Calculated properties

compound; space group; system; theory; remark; result; experimental value
Nb4CAs3; P63/mmc; -; r2SCAN meta-GGA; -; bulk modulus 189 GPa; -
NaLiGeP2; P2/m; (101) face; r2SCAN meta-GGA; -; surface energy 0.39 J/m2; -
LiBe2GaTe4; I-42m; -; r2SCAN meta-GGA; -; bulk modulus 45 GPa; -
rhombohedral aluminum fluoride; -; (01-12) face; r2SCAN meta-GGA; -; surface energy 1.06 J/m2; -
SmNi2B2C; I4/mmm; (112) surface, no spin; r2SCAN meta-GGA; -; surface energy 1.59 J/m2; -
Bi9Sb4As3; R-3m; -; r²SCAN+rVV10; -; "resistivity times mean free path 36.9 10⁻¹⁶ Ω m²; resistivity times mean free path, along the best axis 35.7 10⁻¹⁶ Ω m²; resistivity times mean free path, along the worst axis 39.4 10⁻¹⁶ Ω m²; spin polarisation of the current, negative for the minority spin 0.00 %"; -
MnGe3O8; Cmmm; -; HSE06 hybrid DFT; -; formation energy -1.68 eV/atom; -
Pb8Cu2O9; P1; -; r²SCAN+U; -; net magnetic moment 0.00 μB/atom; -
Sc3Zr3FeInBi; P-6; -; DFT (PBEsol); -; "shear modulus 40 GPa; Young's modulus 104 GPa"; -
Sc2TcCo; Fm-3m; (100) face; r²SCAN+rVV10; -; work function 3.36 eV; -
Sc2GaN; P63/mmc; -; DFT (PBEsol); -; "shear modulus 79 GPa; Young's modulus 194 GPa"; -
CaCl2-type CaBr2; Pnnm; -; the Bethe-Salpeter equation (on r²SCAN's bands); -; "binding energy of the lowest singlet exciton by the Bethe-Salpeter equation 0.985 eV; height of the first bright exciton above the lowest singlet 79 meV; separation of the lowest singlet from the first that isn't dark 79 meV; total oscillator strength of the first bright exciton 0.15 per nm³; best-polarised oscillator strength of the first bright exciton 0.4 per nm³; height of the lowest singlet exciton above the lowest triplet 44.9 meV"; -
InAlSb2; R3m; -; r²SCAN+rVV10; -; net magnetic moment 0.00 μB/atom; -
Te3Se3; R3; -; r²SCANh; -; formation energy -0.01 eV/atom; -
GeSb2O5; Cmc21; -; r²SCAN+rVV10; -; "density 5.90 g/cm³; cohesive energy 4.55 eV/atom"; -
RbNbTe2; P63/mmc; -; r²SCAN+rVV10; -; bulk modulus 48 GPa; -
InSn; I41md; -; r2SCAN meta-GGA; -; volume 27.5 Å³/atom; -
Na3Li2Ge3; P63/mcm; -; r²SCAN, from the optical spectrum; -; plasma energy of the free electrons 3.03 eV; -
tungsten aluminum boride MAB phase; -; -; Meep, on r²SCAN; -; "contrast of the mask's dense lines 93.1 %; mask's difference in best focus between two pitches 5.9 nm"; -
NbV3O10; P21; -; r²SCAN+U; -; volume 15.4 Å³/atom; -
CaLaAs2; P63/mmc; -; r2SCAN meta-GGA; -; formation energy -1.50 eV/atom; -
La2AuGe3; P-6m2; -; r2SCAN meta-GGA; -; computed band gap 0.00 eV; -
vaterite-type thulium borate; C2/c; -; r2SCAN meta-GGA; 4f moments left out; net magnetic moment 0.00 μB/atom; -
WOCl2 (tungsten oxydichloride); C2/m; -; HSE06+D3; -; formation energy -1.28 eV/atom; WOCl2 (phase not stated): formation enthalpy = -648 kJ/mol, or -1.68 eV/atom (298 K)
ThSi2-type barium digermanide; -; -; r2SCAN meta-GGA; -; "shear modulus 22 GPa; Young's modulus 58 GPa"; -
Pb2SnO6; P42/mnm; -; HSE06 hybrid DFT; -; net magnetic moment 0.00 μB/atom; -
kesterite copper zinc germanium sulfide; I-4; -; HSE06 hybrid DFT; -; "computed least direct gap 2.00 eV; density 4.31 g/cm³; energy above competing phases -19 meV/atom"; "band gap = 2.07 eV (300 K, optical transmission); Cu2ZnGeS4 (orthorhombic wurtz-stannite, Pmn21): density = 4.35 g/cm³ (calculated from X-ray cell)"
monoclinic iron(III) niobate; P2/c; -; r²SCAN+U; -; net magnetic moment 0.00 μB/atom; -
CsGaTe2; P41212; -; r²SCAN+rVV10; -; "density 4.88 g/cm³; energy above competing phases -63 meV/atom; cohesive energy 3.10 eV/atom"; -
Y3C; Immm; -; rev-vdW-DF2; -; formation energy -0.21 eV/atom; -
Ti3TlN; Pm-3m; -; DFT-LDA; -; volume 14.0 Å³/atom; -
ZrMoGe; Cmce; -; r2SCAN meta-GGA; -; volume 17.7 Å³/atom; -